- Na2PtCuSn2 (P21/m, No. 11): r2SCAN B_0 57 GPa
- Bi6SeO12 (R-3, No. 148): r2SCAN G 18 GPa, modulus of elasticity in tension 49 GPa
- La2Pt6Si (R-3m): LDA G 61 GPa, modulus of elasticity in tension 165 GPa
- SnGe2Si (R3, No. 146): HSE06 computed smallest direct band-gap energy E_g,dir 0.29 eV, computed fundamental gap including spin–orbit effects 0.19 eV, density ρ 5.06 g/cm³, ΔE vs. competing phases 262 meV per atom
- D019 YAl3 (P63/mmc, No. 194): r2SCAN enthalpy of formation -0.5 eV per atom; vs experiment: formation enthalpy -186 kJ/mol (give or take 0.019, at 298 K, by high-temperature Calvet calorimetry)
- Ra3Ga3NbSi2O14 (P321, No. 150): r2SCAN enthalpy of formation -2.8 eV per atom
- BaCaCuGaO3S (P4/nmm, No. 129): HSE06+D3 enthalpy of formation -2.2 eV per atom
- CaC2-III: r2SCAN G 15 GPa, modulus of elasticity in tension 42 GPa
- Mg4NiTe4 (P-43m, No. 215): r2SCAN+rVV10 enthalpy of formation -0.8 eV per atom
- Ag4BeAl2Si3O12 (P-42c, No. 112): HSE06 computed electronic band gap 3.6 eV
- LiMnO4 (Cmcm): HSE06 computed electronic band gap 2.6 eV
- Cs2(SH)(SeH) (P42/m, No. 84), (1 1 1) slab: r2SCAN+rVV10 surface energy σ 0.3 J m⁻²
- LuAu3O6 (C2/m): r2SCAN B_0 59 GPa
- CuAl3P2Se2 (P-4m2, No. 115): HSE06 valence-band N_v*K* at the HSE06 level 1.4, m_h* in the lightest direction (HSE06) 0.95 mₑ, HSE06-calculated hole mass m_h along the highest-mass direction 2.00 mₑ, min[E_VB1(k) − E_VB2(k)] for the top two valence bands near the VBM (HSE06) 0.04 eV, assured hole complexity factor calculated with the HSE06 hybrid functional 1.3, assured m*_DOS,h (HSE06) 1.28 mₑ
- KCuSc2Se4 (Cmcm, No. 63): the study of doping limits (r2SCAN, against HSE06's band edges) p-type dopability limit above the valence band edge -0.31 eV, n-type dopability limit below the conduction-band minimum (CBM) 0.61 eV
- Ge3P2Se3 (R3m, No. 160): r2SCAN+D4 density ρ 4.70 g/cm³, ΔE vs. competing phases 222 meV per atom